cubic NbCu3 in #221 (lattice fixed to that of NbRu3) was studied in PBEsol+DMFT, where its calculated energy band gap equals 0.00 eV.
Within WC, tetragonal Ga2TeS in #123 (at 4 gigapascals) is found to have a calculated energy band gap of 0.00 eV.
tetragonal ScRhSnAl4 in #123 was studied in r2SCAN, where its calculated energy band gap equals 0.00 eV.
orthorhombic BaSrPb4O6 in #38 was studied in HSE06, where its calculated energy band gap equals 2.22 eV.
cubic Na2LiNiH6 in #225 (at 9 gigapascals) was studied in r²SCAN+rVV10, where its calculated energy band gap equals 0.00 eV.
orthorhombic LaRu2Ga in #63 was studied in r2SCAN, where its calculated energy band gap equals 0.00 eV.
B2 cobalt monosilicide (-4.5% equibiaxial strain in (001), other strain components zero) was studied in LDA, where its calculated energy band gap equals 0.00 eV.
Within DSH, hexagonal CsY2TlS4 in #187 is found to have a calculated energy band gap of 3.13 eV.
rhombohedral lanthanum aluminate (+1.2% shear deformation between [1-100] and [11-20]) was studied in PBEsol, where its calculated energy band gap equals 3.70 eV. Experiment gives unstrained LaAlO3 (R-3c) a band gap of 5.6 eV (single crystal, optical measurement).
Within HSE06, trigonal In2Ga3Al3As8 in #156 (ordered P3m1 structure with 30% unlike-atom pairs) is found to have a calculated energy band gap of 0.95 eV.
Within HSE03, trigonal Hf4MoS8Te2 in #156 is found to have a calculated energy band gap of 0.00 eV.
orthorhombic CaPtInSn in #36 (at 2 gigapascals) was studied in HSE06, where its calculated energy band gap equals 0.00 eV.
Within HSE12s, CO2 in P42/mnm (at 0.5 GPa) is found to have a calculated energy band gap of 8.73 eV.
Within GW (G₀W₀@r²SCAN), orthorhombic TlNbF8 in #38 is found to have a calculated energy band gap of 4.05 eV.
trigonal TiZrPtS6 in #156 was studied in HSE06+D3(BJ), where its calculated energy band gap equals 0.91 eV.
Within HISS, orthorhombic Ca4ZnCu5Al2 in #38 is found to have a calculated energy band gap of 0.00 eV.
Within r²SCAN+D3(BJ), HfSnSe2Te2 in P3m1 (at 6 GPa) is found to have a calculated energy band gap of 0.00 eV.
Within r²SCANh, trigonal Zr2TiS4Se2 in #156 is found to have a calculated energy band gap of 0.83 eV.
tetragonal CuCdGe2As4 in #82 (+2.4% (001) biaxial strain) was studied in HSE06, where its calculated energy band gap equals 0.00 eV.
Within HSE06, Sn2FeTe2F2 in P-4m2 (remark: doubtful: the cell isn't fully relaxed) is found to have a calculated energy band gap of 0.73 eV.
tetragonal Sr2Pt4Si3 in #119 (-3% equibiaxial strain in (100), other strain components zero) was studied in r2SCAN, where its calculated energy band gap equals 0.00 eV.
orthorhombic Ti3HfC4 in #65 (-1% (001) biaxial strain) was studied in LDA, where its calculated energy band gap equals 0.00 eV.
rhombohedral LaGaO3 in R-3c was studied in MS0, where its calculated energy band gap equals 4.06 eV. Experiment gives LaGaO3 (Pnma) a band gap of 4.4 eV.
SbSeBr in P3m1 was studied in r²SCAN+D3(BJ), where its calculated energy band gap equals 1.10 eV. Experiment gives SbSeBr (SbSI type, Pnma) a band gap of 1.84 eV.
Within mTASK, Mg4ZnCdO6 in C2 (+1% uniaxial strain along [010]) is found to have a calculated energy band gap of 3.74 eV.
Within PBEsol, tetragonal MnPt7 in #139 (+1.5% [110] uniaxial strain, lateral dimensions fixed) is found to have a calculated energy band gap of 0.00 eV.
Within GW (G₀W₀@r²SCAN), rhombohedral TlCu2InCl6 in #148 (-2.25% [11-20] uniaxial strain, lateral dimensions fixed) is found to have a calculated energy band gap of 2.79 eV.
Within HSE06, Sc2Cu2Al2InSn in Cmmm (+0.75% biaxial strain in the (100) plane) is found to have a calculated energy band gap of 0.00 eV.
Within MS-PBEl, tetragonal Ba2Pt3CuSn4 in #115 (at 1.5 gigapascals) is found to have a calculated energy band gap of 0.00 eV.
monoclinic Pd2Ga in #12 was studied in HISS, where its calculated energy band gap equals 0.00 eV.
tetragonal LaGeO2Br in #107 was studied in HSE06, where its calculated energy band gap equals 3.05 eV.
ScZr2Ag3Al3 in Amm2 was studied in PBEsol+SOC, where its calculated energy band gap equals 0.00 eV.